Calculated properties

fluorite-type Al₂Cu, (110) face, 12.3 Å thin film
functional: GGA-PBE
work function Φ: 4.52 eV

WIrO4 [Cmmm], (100) surface, 9.9 Å film
functional: r²SCAN
work function Φ: 5.73 eV

Li3Ag [P63/mmc], (0001) surface, 9.3 Å film
functional: RPBE
work function Φ: 3.34 eV

L12 Ni3Mn [Pm-3m], (111) surface, 8.1 Å film
functional: GGA-PBEsol
work function Φ: 4.95 eV

Au [Fm3̄m, #225], (111) face, 11.8 Å thin film
functional: WC
work function Φ: 5.32 eV
lab value: work function = 5.31 eV ((111) face)

Cu3Sn [P63/mmc], (0001) surface, 8.5 Å film
functional: r²SCAN
remark: doubtful
work function Φ: 4.57 eV

4H-NbSe₂ [P6̄m2, #187], two-dimensional crystal, 4-layer
functional: rev-vdW-DF2
work function Φ: 5.80 eV
lab value: NbSe2 (P63/mmc): work function = 5.9 eV

WMoGeSi₃ [Amm2, #38], (010) face, 9.1 Å thin film
functional: GGA-PBEsol
work function Φ: 4.38 eV

NiAs-type VP, (101̄0) face, 8.0 Å thin film
functional: GGA-PBEsol
work function Φ: 4.83 eV

TiNbInC [P-6m2], (11-20) surface, 4.7 Å film
functional: GGA-PBE
work function Φ: 3.77 eV

LaNi₂P₂ [I4/mmm, #139], (100) face, 5.9 Å thin film
functional: r²SCAN
work function Φ: 3.81 eV

alpha-B [R-3m], (0001) surface, 8.3 Å film
functional: r²SCAN
work function Φ: 4.92 eV
lab value: B (amorphous): work function = 4.45 eV

TiMo2 [Fmmm], (010) surface, 6.9 Å film
functional: LDA
work function Φ: 5.08 eV

Cu [Fm-3m], (110) surface, 6.3 Å film
functional: AM05
work function Φ: 4.38 eV
lab value: work function = 4.7 eV (fcc, (110) face)

Nb₂CS₂, two-dimensional crystal
functional: r²SCAN
work function Φ: 5.75 eV

Ta₂TiC₃ [Immm, #71], (001) face, 18.7 Å thin film
functional: r²SCAN
work function Φ: 4.00 eV

loellingite FeAs₂, (010) face, 9.0 Å thin film
functional: GGA-PBE
remark: doubtful
work function Φ: 4.93 eV

SrCuNiAs₂ [I4̄m2, #119], (100) face, 8.3 Å thin film
functional: GGA-PBE
work function Φ: 3.75 eV

HfCoNiSi₂ [C2/m, #12], (010) face, 5.5 Å thin film
functional: r²SCAN
work function Φ: 4.67 eV

2H-TaS₂, two-dimensional crystal, 4-layer
functional: PBE+D3(BJ)
work function Φ: 5.97 eV
lab value: TaS2 (P63/mmc): work function = 5.6 eV

Ni2Cu5 [C2/m], (100) surface, 8.2 Å film
functional: r²SCAN
work function Φ: 4.60 eV

Mg₂Ag, (001) slab, ~10 Å thick, outermost Mg replaced by Cd
functional: GGA-PBEsol
work function Φ: 3.90 eV

PbSn [R3̄m, #166], (112̄0) face, 6.8 Å thin film
functional: GGA-PBE
work function Φ: 3.62 eV

TiSSe [P3m1, #156], two-dimensional crystal, 1L nanosheet
functional: GGA-PBEsol
remark: doubtful
work function Φ: 5.54 eV